Calculated properties

According to anisotropic Eliashberg theory in PBEsol, A15 Mo3Al (space group Pm-3n, No. 223) has a critical temperature within the anisotropic Migdal–Eliashberg formalism of 0.0 K. Measurements on it find a superconducting temperature of 0.58 K.
According to anisotropic Eliashberg theory in PBEsol, SrZnAl3 (space group I4mm) has a critical temperature within the anisotropic Migdal–Eliashberg formalism of 0.0 K.
According to anisotropic Eliashberg theory in PBEsol, Th2CN (space group R-3m, No. 166) has a critical temperature within the anisotropic Migdal–Eliashberg formalism of 2.7 K.